Ti3W4 (Fmmm), +1.6% uniaxial strain along [001] by GGA-PBE -> lattice constant a 3.149 Å, lattice constant b 4.534 Å, lattice constant c 32.32 Å, density 12.65 g/cm³, mean distance to the nearest neighbour 2.750 Å, shortest distance from Ti to its first shell of neighbours 2.760 Å
scandium zirconium silicide (ScZr<sub>3</sub>Si<sub>4</sub>) (Imm2, no. 44) by GGA-PBE -> lattice constant a 3.801 Å, lattice constant b 7.501 Å, lattice constant c 9.959 Å, density 5.040 g/cm³, mean distance to the nearest neighbour 2.600 Å, shortest distance from Sc to its first shell of neighbours 2.743 Å
chalcopyrite CuGaSe<sub>2</sub> (I-42d, no. 122), (001) biaxial strain, ε = +1% by GGA-PBE -> lattice constant a 5.729 Å, lattice constant c 11.13 Å, density 5.293 g/cm³, mean distance to the nearest neighbour 2.448 Å, shortest distance from Se to its first shell of neighbours 2.439 Å, longest distance from Se to its first shell of neighbours 2.476 Å [measured: unstrained CuGaSe2 (I-42d): a = 5.596, c = 11.004 Å (298 K, X-ray diffraction); unstrained CuGaSe2 (chalcopyrite, I-42d): density = 5.56 g/cm³]
Pd2InAl3 (Fmm2), -2% biaxial strain in the (100) plane by GGA-PBEsol -> lattice constant a 5.530 Å, lattice constant b 8.710 Å, lattice constant c 8.306 Å, density 6.784 g/cm³, mean distance to the nearest neighbour 2.609 Å, shortest distance from Pd to its first shell of neighbours 2.576 Å
NiAs-type IrSn (P6<sub>3</sub>/mmc, no. 194) by GGA-PBE -> lattice constant a 4.026 Å, lattice constant c 5.647 Å, density 13.03 g/cm³, mean distance to the nearest neighbour 2.719 Å [measured: a = 3.99 Å (NiAs type)]
Hf3Nb3CrN7 (Cm), +0.75% biaxial strain in the (010) plane by DFT-LDA -> lattice constant a 10.31 Å, lattice constant b 3.100 Å, lattice constant c 9.325 Å, density 10.78 g/cm³, mean distance to the nearest neighbour 2.116 Å, shortest distance from Cr to its first shell of neighbours 1.976 Å
Hf2VSe6 (P-3m1) by rev-vdW-DF2 (remark: doubtful) -> lattice constant a 3.617 Å, lattice constant c 18.26 Å, density 7.077 g/cm³, mean distance to the nearest neighbour 2.617 Å
VSnS4 (P-3m1), +2% uniaxial strain along [1-100] by PBE+D3(BJ) -> lattice constant a 3.522 Å, lattice constant c 11.18 Å, density 4.171 g/cm³, mean distance to the nearest neighbour 2.470 Å, shortest distance from S to its first shell of neighbours 2.406 Å, longest distance from S to its first shell of neighbours 2.550 Å
MgCd2SeTe2 (P3m1) by GGA-PBEsol -> lattice constant a 4.474 Å, lattice constant c 10.92 Å, density 5.115 g/cm³, mean distance to the nearest neighbour 2.715 Å, shortest distance from Se to its first shell of neighbours 2.648 Å, longest distance from Se to its first shell of neighbours 2.657 Å
CdGeN<sub>2</sub> (P3m1, no. 156), (0001) biaxial strain, ε = +2% by GGA-PBE -> lattice constant a 3.393 Å, lattice constant c 5.763 Å, density 6.155 g/cm³, mean distance to the nearest neighbour 1.963 Å, strain normal to the (0001) plane -1.059 %
hafnium titanium nitride (Hf<sub>3</sub>TiN<sub>4</sub>) (Pm-3m, no. 221) by GGA-PBEsol -> lattice constant a 4.436 Å, density 12.16 g/cm³, mean distance to the nearest neighbour 2.218 Å, shortest distance from Hf to its first shell of neighbours 2.218 Å, longest distance from Hf to its first shell of neighbours 2.218 Å
Ti-W compound TiW<sub>3</sub> (C2/m, no. 12), +2% uniaxial strain parallel to [010] by r²SCAN -> lattice constant a 9.464 Å, lattice constant b 4.558 Å, lattice constant c 6.311 Å, density 15.53 g/cm³, mean distance to the nearest neighbour 2.704 Å, shortest distance from W to its first shell of neighbours 2.680 Å
Y-Sc compound YSc (P-6m2, no. 187), +0.75% uniaxial strain parallel to [0001] by GGA-PBEsol -> lattice constant a 3.441 Å, lattice constant c 5.357 Å, density 4.047 g/cm³, mean distance to the nearest neighbour 3.335 Å, shortest distance from Sc to its first shell of neighbours 3.335 Å, longest distance from Sc to its first shell of neighbours 3.441 Å
CuGe3Te4 (Cmmm) by GGA-PBE -> lattice constant a 8.260 Å, lattice constant b 11.74 Å, lattice constant c 4.151 Å, density 6.533 g/cm³, mean distance to the nearest neighbour 2.892 Å, shortest distance from Ge to its first shell of neighbours 2.929 Å
tungsten molybdenum silicide (WMo<sub>2</sub>Si<sub>6</sub>) (C222, no. 21) by GGA-PBE -> lattice constant a 4.620 Å, lattice constant b 7.996 Å, lattice constant c 6.625 Å, density 7.385 g/cm³, mean distance to the nearest neighbour 2.571 Å, shortest distance from Mo to its first shell of neighbours 2.579 Å
TaWMo4P6 (Pmm2), -1.6% biaxial strain in the (010) plane by GGA-PBEsol -> lattice constant a 3.165 Å, lattice constant b 9.716 Å, lattice constant c 5.491 Å, density 9.190 g/cm³, mean distance to the nearest neighbour 2.432 Å, shortest distance from P to its first shell of neighbours 2.424 Å
hafnium zirconium oxide (HfZrO<sub>4</sub>) (C2/m, no. 12) by GGA-PBE -> lattice constant a 11.95 Å, lattice constant b 3.603 Å, lattice constant c 6.241 Å, density 8.378 g/cm³, mean distance to the nearest neighbour 2.196 Å, β of the conventional cell 100.0 °
Ge<sub>3</sub>Si<sub>3</sub>N<sub>8</sub> (P-6, no. 174), (0001) biaxial strain, ε = +1% by GGA-PBE -> lattice constant a 7.965 Å, lattice constant c 3.003 Å, density 4.169 g/cm³, mean distance to the nearest neighbour 1.784 Å, shortest distance from N to its first shell of neighbours 1.754 Å, longest distance from N to its first shell of neighbours 1.883 Å
GeI2, sheet by GGA-PBE -> lattice constant a 4.300 Å, mean distance to the nearest neighbour 3.034 Å, height between the outermost atoms 3.489 Å
platinum palladium nickel silicide (Pt<sub>2</sub>PdNiSi<sub>4</sub>) (Pm, no. 6), -1% uniaxial strain parallel to [001] by GGA-PBE -> lattice constant a 5.514 Å, lattice constant b 3.565 Å, lattice constant c 5.896 Å, density 9.563 g/cm³, mean distance to the nearest neighbour 2.390 Å, shortest distance from Ni to its first shell of neighbours 2.359 Å
TiSeS (P-3m1), +1.6% uniaxial strain along [11-20] by PBE+D3(BJ) -> lattice constant a 3.417 Å, lattice constant c 11.36 Å, density 4.550 g/cm³, mean distance to the nearest neighbour 2.471 Å, shortest distance from Se to its first shell of neighbours 2.525 Å, longest distance from Se to its first shell of neighbours 2.537 Å
hafnium titanium oxide (HfTiO<sub>4</sub>) (I-4m2, no. 119), pressure: 2.5 GPa by GGA-PBEsol -> lattice constant a 3.868 Å, lattice constant c 9.949 Å, density 6.479 g/cm³, mean distance to the nearest neighbour 1.970 Å, shortest distance from Hf to its first shell of neighbours 2.004 Å, longest distance from Hf to its first shell of neighbours 2.127 Å [measured: HfTiO4 (Pbcn) at ambient pressure: density = 7.21 g/cm³]
hafnium niobium titanium oxide (Hf<sub>2</sub>NbTiO<sub>8</sub>) (P-42m, no. 111), (001) biaxial strain, ε = +1.5% by GGA-PBEsol -> lattice constant a 5.109 Å
lithium copper bismuth oxide (LiCu<sub>4</sub>BiO<sub>4</sub>) (C2, no. 5), (001) biaxial strain, ε = -1.5% by GGA-PBEsol -> lattice constant a 7.737 Å, lattice constant b 7.877 Å, lattice constant c 5.545 Å, density 6.831 g/cm³, mean distance to the nearest neighbour 1.882 Å, shortest distance from Li to its first shell of neighbours 1.955 Å
Eu-Ni-Cd compound EuNi<sub>2</sub>Cd<sub>9</sub> (P6/mmm, no. 191) by PBE+U -> lattice constant a 8.956 Å, lattice constant c 3.852 Å
sodium indium chromium oxide (Na<sub>2</sub>InCrO<sub>4</sub>) (C2/m, no. 12), (001) biaxial strain, ε = -1.5% by GGA-PBE -> lattice constant a 10.85 Å, lattice constant b 3.104 Å, lattice constant c 5.529 Å, density 5.000 g/cm³, mean distance to the nearest neighbour 2.146 Å, shortest distance from Cr to its first shell of neighbours 2.054 Å
Pt-Zn-Sn compound Pt<sub>3</sub>Zn<sub>3</sub>Sn<sub>2</sub> (Pm, no. 6) by GGA-PBEsol -> lattice constant a 5.543 Å, lattice constant b 4.212 Å, lattice constant c 5.788 Å, density 12.52 g/cm³, mean distance to the nearest neighbour 2.625 Å, β of the conventional cell 91.29 °
Mo<sub>4</sub>S<sub>3</sub>Te<sub>5</sub> (Cm, no. 8), -0.75% uniaxial strain parallel to [100] by r²SCAN+rVV10 -> lattice constant a 27.75 Å, lattice constant b 3.397 Å, lattice constant c 5.875 Å, density 6.851 g/cm³, mean distance to the nearest neighbour 2.590 Å, shortest distance from Mo to its first shell of neighbours 2.422 Å
cesium rubidium bromide (Cs<sub>5</sub>RbBr<sub>6</sub>) (P2/m, no. 10), -1.6% uniaxial strain parallel to [100] by GGA-PBE -> lattice constant a 9.597 Å, lattice constant b 4.369 Å, lattice constant c 12.43 Å, density 4.129 g/cm³, mean distance to the nearest neighbour 3.720 Å, shortest distance from Br to its first shell of neighbours 3.675 Å
Li-Pt-Au-Cd compound LiPt<sub>4</sub>Au<sub>2</sub>Cd (Pmmm, no. 47), (001) biaxial strain, ε = -1.2% by DFT-LDA -> lattice constant a 2.741 Å, lattice constant b 5.444 Å, lattice constant c 8.165 Å, density 17.64 g/cm³, mean distance to the nearest neighbour 2.695 Å, shortest distance from Pt to its first shell of neighbours 2.667 Å
Pb4Ti2Sb2O13 (Imm2), +1.5% biaxial strain in the (100) plane by GGA-PBE -> lattice constant a 7.357 Å, lattice constant b 7.589 Å, lattice constant c 10.75 Å, density 7.612 g/cm³, mean distance to the nearest neighbour 2.062 Å, shortest distance from Pb to its first shell of neighbours 2.304 Å
barium titanium tin oxide (Ba<sub>2</sub>TiSnO<sub>6</sub>) (P4/mmm, no. 123), +1.2% uniaxial strain parallel to [001] by GGA-PBE -> lattice constant a 4.097 Å, lattice constant c 8.280 Å, density 6.418 g/cm³, mean distance to the nearest neighbour 2.195 Å, shortest distance from O to its first shell of neighbours 1.992 Å, longest distance from O to its first shell of neighbours 2.148 Å